Computed values

Calculations on Fe15Pd44Be (P4/m) with r2SCAN yield a largest local moment of 3.57 Bohr magnetons, a saturation magnetic polarisation J_s of 0.89 T, a magnitude of the spin polarisation P at the Fermi energy of 39 % and a lowest energy among non-FM spin configurations, referenced to FM of 21 meV per magnetic atom. With r²SCAN+rVV10, we obtain for orthorhombic GdMnSc22Te12Se24 (Pmm2, No. 25) (remark: the magnetic order is undecided) a largest local moment of 6.99 Bohr magnetons, a saturation magnetic polarisation J_s of 0.08 T and a lowest energy among non-FM spin configurations, referenced to FM of 0.0 meV per magnetic atom. With r2SCAN, we obtain for hexagonal CaNi48Rh15 (P-6m2, No. 187) a largest local moment of 0.96 Bohr magnetons, a saturation magnetic polarisation J_s of 0.82 T, a magnitude of the spin polarisation P at the Fermi energy of 80 % and a lowest energy among non-FM spin configurations, referenced to FM of 31 meV per magnetic atom. With HSE06, we obtain for triclinic SrGd11Cu3ThO24 (P1, No. 1) (remark: the magnetic order is undecided) a largest local moment of 6.87 Bohr magnetons, a saturation magnetic polarisation J_s of 0.15 T and a lowest energy among non-FM spin configurations, referenced to FM of -2 meV per magnetic atom. With r2SCAN, we obtain for orthorhombic Nb11VSi11B (Imm2, No. 44) (remark: the magnetic order is undecided) a largest local moment of 0.29 Bohr magnetons, a saturation magnetic polarisation J_s of 0.01 T, a magnitude of the spin polarisation P at the Fermi energy of 6 % and a lowest energy among non-FM spin configurations, referenced to FM of -1 meV per magnetic atom. With r2SCAN, we obtain for orthorhombic Rb2MgAlGe2 (Pmma, No. 51) a largest local moment of 0.06 Bohr magnetons, a saturation magnetic polarisation J_s of 0.02 T and a magnitude of the spin polarisation P at the Fermi energy of 56 %. With HSE06+D3, we obtain for AgPb3F8 (P4/mbm) a largest local moment of 0.61 Bohr magnetons, a saturation magnetic polarisation J_s of 0.00 T and a lowest energy among non-FM spin configurations, referenced to FM of -1 meV per magnetic atom. With r2SCAN, we obtain for Fe6NiGaN (F-43m) a largest local moment of 2.56 Bohr magnetons, a saturation magnetic polarisation J_s of 1.87 T and a magnitude of the spin polarisation P at the Fermi energy of 66 %. With r²SCAN+rVV10, we obtain for triclinic Ag15GaRhSn7Se8S16 (P1, No. 1) a largest local moment of 1.48 Bohr magnetons, a saturation magnetic polarisation J_s of 0.00 T and a lowest energy among non-FM spin configurations, referenced to FM of -6 meV per magnetic atom. With r2SCAN, we obtain for orthorhombic ScTiCo2Si2 (Pmn2_1, No. 31) a largest local moment of 0.92 Bohr magnetons, a saturation magnetic polarisation J_s of 0.00 T, a magnitude of the spin polarisation P at the Fermi energy of 0.00 % and a lowest energy among non-FM spin configurations, referenced to FM of -24 meV per magnetic atom. Calculations on rhombohedral Ni10Co5O16 (R-3m, No. 166) with r²SCANh (remark: the magnetic order is undecided) yield a largest local moment of 2.57 Bohr magnetons, a saturation magnetic polarisation J_s of 0.20 T and a lowest energy among non-FM spin configurations, referenced to FM of -97 meV per magnetic atom. With r2SCAN, we obtain for orthorhombic Co21Cu6Al25Ge2 (Pmmm, No. 47) (remark: the magnetic order is undecided) a largest local moment of 0.80 Bohr magnetons, a saturation magnetic polarisation J_s of 0.23 T, a magnitude of the spin polarisation P at the Fermi energy of 21 % and a lowest energy among non-FM spin configurations, referenced to FM of 4 meV per magnetic atom. Calculations on monoclinic CaAlCrO4 (P2_1/m, No. 11) with r2SCAN yield a largest local moment of 2.41 Bohr magnetons, a saturation magnetic polarisation J_s of 0.00 T and a lowest energy among non-FM spin configurations, referenced to FM of -2 meV per magnetic atom. With r2SCAN, we obtain for CuNiO2 (R-3m) a largest local moment of 1.08 Bohr magnetons, a saturation magnetic polarisation J_s of 0.28 T, a magnitude of the spin polarisation P at the Fermi energy of 100 % and a lowest energy among non-FM spin configurations, referenced to FM of 26 meV per magnetic atom. Calculations on orthorhombic TiFeSb (Pnma, No. 62) with r2SCAN yield a largest local moment of 2.23 Bohr magnetons, a saturation magnetic polarisation J_s of 0.00 T, a magnitude of the spin polarisation P at the Fermi energy of 0.00 % and a lowest energy among non-FM spin configurations, referenced to FM of -51 meV per magnetic atom. In the lab, MgV2O4 (tetragonally distorted spinel, I-4m2) shows an ordered moment of 0.47 μB (for V, neutron diffraction). With r²SCAN+U, we obtain for MgV2O4 (I41/a) a largest local moment of 1.50 Bohr magnetons, a saturation magnetic polarisation J_s of 0.00 T and a lowest energy among non-FM spin configurations, referenced to FM of -24 meV per magnetic atom. With r²SCAN+U, we obtain for Mo7Si16PO47N (P1) (remark: the magnetic order is undecided) a largest local moment of 1.06 Bohr magnetons, a saturation magnetic polarisation J_s of 0.03 T and a lowest energy among non-FM spin configurations, referenced to FM of -9 meV per magnetic atom. Calculations on rhombohedral Fe7Ge4 (R-3m, No. 166) with r2SCAN (remark: the magnetic order is undecided) yield a largest local moment of 2.99 Bohr magnetons, a saturation magnetic polarisation J_s of 0.00 T, a magnitude of the spin polarisation P at the Fermi energy of 0.00 % and a lowest energy among non-FM spin configurations, referenced to FM of -10 meV per magnetic atom. Calculations on Gd7Rh17 (P-43m) with r2SCAN yield a largest local moment of 7.11 Bohr magnetons, a saturation magnetic polarisation J_s of 1.32 T and a magnitude of the spin polarisation P at the Fermi energy of 20 %. Calculations on hexagonal ScCoSi (P-62m, No. 189) with r2SCAN (remark: the magnetic order is undecided) yield a largest local moment of 1.34 Bohr magnetons, a saturation magnetic polarisation J_s of 0.09 T, a magnitude of the spin polarisation P at the Fermi energy of 28 % and a lowest energy among non-FM spin configurations, referenced to FM of -19 meV per magnetic atom. Calculations on triclinic Cu13O12(O2) (P-1, No. 2) with r²SCAN+U+rVV10 yield a largest local moment of 0.65 Bohr magnetons, a saturation magnetic polarisation J_s of 0.00 T and a lowest energy among non-FM spin configurations, referenced to FM of -57 meV per magnetic atom. Calculations on orthorhombic NiSeS (Pmn2_1, No. 31) with r²SCAN+rVV10 yield a largest local moment of 1.21 Bohr magnetons, a saturation magnetic polarisation J_s of 0.00 T and a lowest energy among non-FM spin configurations, referenced to FM of -141 meV per magnetic atom. With r2SCAN, we obtain for cubic Mn2TiGe (Fm-3m, No. 225) a largest local moment of 3.16 Bohr magnetons, a saturation magnetic polarisation J_s of 1.00 T and a magnitude of the spin polarisation P at the Fermi energy of 15 %. In experiments on Ni2GeO4 (cubic, Fd-3m), the ordered moment is 2.2 μB (for Ni, 4.2 K). With r²SCAN+U, we obtain for orthorhombic Ni2GeO4 (Pnma, No. 62) a largest local moment of 1.71 Bohr magnetons, a saturation magnetic polarisation J_s of 0.00 T and a lowest energy among non-FM spin configurations, referenced to FM of -10 meV per magnetic atom.